{"formula": "Si2CGe", "sg": "C2, No. 5", "xc": "LDA", "remark": "doubtful: the gap is so narrow that the bands may be crossed or inverted", "calculated bandgap [eV]": 0.0}
{"formula": "AgCo2Ru", "sg": "P3m1, No. 156", "case": "(11-20) facet, 7.9 Å thick", "xc": "LDA", "calculated bandgap [eV]": 0.0}
{"formula": "MnP-type NiSi", "sg": "Pnma, No. 62", "case": "(001) facet, 8.3 Å thick", "xc": "r2SCAN", "calculated bandgap [eV]": 0.0, "experiment": "bulk NiSi (Pnma): band gap = 0 eV (a metal, no gap)"}
{"formula": "tetragonal TiCaO3 perovskite", "xc": "mTASK", "calculated bandgap [eV]": 3.4, "experiment": "TiCaO3 (perovskite, Pnma): band gap = 3.5 eV (approximate)"}
{"formula": "La3PSe2", "sg": "Immm, No. 71", "case": "(001) facet, 19.2 Å thick", "xc": "PBEsol", "calculated bandgap [eV]": 0.0}
{"formula": "TiTa5", "sg": "P21/m", "xc": "HSE06", "calculated bandgap [eV]": 0.0}
{"formula": "Ga6InCd2Zn3Sr3", "sg": "C2, No. 5", "xc": "r2SCAN", "calculated bandgap [eV]": 0.0}
{"formula": "PtHfSi2", "sg": "Pmn21, No. 31", "case": "(010) facet, 5.7 Å thick", "xc": "r2SCAN", "calculated bandgap [eV]": 0.0}
{"formula": "ScHfCu", "sg": "P4/nmm", "case": "(100) surface, 6.3 Å film", "xc": "N12", "calculated bandgap [eV]": 0.0}
{"formula": "YKFr2Br6", "sg": "Fm-3m, No. 225", "xc": "HSE06", "calculated bandgap [eV]": 5.3}
{"formula": "Al4Co2Ir", "sg": "Cmmm, No. 65", "xc": "HSE06", "calculated bandgap [eV]": 0.0}
{"formula": "SeS3", "sg": "P1", "xc": "rev-vdW-DF2", "calculated bandgap [eV]": 0.8}
{"formula": "BiAgRb2Cl6", "sg": "I4/m, No. 87", "xc": "HSE06", "calculated bandgap [eV]": 3.3}
{"formula": "Cd8Rb3KCs4Sb4As4", "sg": "P1, No. 1", "xc": "HSE06", "calculated bandgap [eV]": 0.5}
{"formula": "SiSe", "sg": "C2/m, No. 12", "xc": "HISS", "calculated bandgap [eV]": 0.9}
{"formula": "Co7Ti5", "sg": "P-3m1, No. 164", "case": "(10-10) facet, 12.4 Å thick", "xc": "PBEsol", "calculated bandgap [eV]": 0.0}
{"formula": "VPd", "case": "(001) film, about 12 Å thick", "xc": "HSE06", "calculated bandgap [eV]": 0.0}
{"formula": "Sn7TiO16", "sg": "C2, No. 5", "xc": "HSE06", "calculated bandgap [eV]": 3.7}
{"formula": "In5Nb2", "case": "(100)-cut slab, approximately 10 Å thick", "xc": "LDA", "calculated bandgap [eV]": 0.0}
{"formula": "As4Se3SBr4", "sg": "Cm, No. 8", "xc": "HSE06+D3", "calculated bandgap [eV]": 1.8}
{"formula": "CuScSe2", "case": "(110)-cut slab, ca. 11 Å thick, in the ordered crystal's own setting", "xc": "HSEsol", "calculated bandgap [eV]": 1.7}
{"formula": "PdCs2H4", "sg": "P42/mnm, No. 136", "case": "(100) facet, 9.2 Å thick", "xc": "HSE06", "calculated bandgap [eV]": 3.9}
{"formula": "SnMnSe4", "sg": "P-1, No. 2", "xc": "rVV10", "remark": "doubtful: it relaxed to a cell whose proportions differ from the given one's by over 8%", "calculated bandgap [eV]": 0.0}
{"formula": "NbW2Mo4", "sg": "Fmmm", "case": "(110) surface, 3.9 Å film", "xc": "HSE06", "calculated bandgap [eV]": 0.0}
{"formula": "BiSbTe2O7", "sg": "C2", "xc": "evGW@r²SCAN", "calculated bandgap [eV]": 4.4}
{"formula": "SnPdSr", "sg": "P-62m, No. 189", "xc": "HSE06", "calculated bandgap [eV]": 0.0}
{"formula": "CaBaTe2", "sg": "P4/mmm, No. 123", "xc": "LDA", "calculated bandgap [eV]": 1.4}
{"formula": "NbHfVC3", "sg": "P3m1, No. 156", "case": "(11-20) facet, 6.2 Å thick", "xc": "HSE06", "calculated bandgap [eV]": 0.0}
{"formula": "TaSe2H", "sg": "R3m", "xc": "HSE12s", "calculated bandgap [eV]": 2.3}
{"formula": "BaSnCuSe3", "sg": "P21/m", "case": "(010) surface, 8.3 Å film", "xc": "r2SCAN", "remark": "doubtful: the cells may differ in a second way, such as a distortion that only some of them made, so their differences needn't come from the stated change", "calculated bandgap [eV]": 0.7}
{"formula": "NiIr3", "sg": "P4/mmm, No. 123", "xc": "PBEsol", "calculated bandgap [eV]": 0.0}
{"formula": "NbTaC2", "sg": "R3m, No. 160", "case": "(11-20) facet, 7.7 Å thick", "xc": "HSE12s+SOC", "calculated bandgap [eV]": 0.0}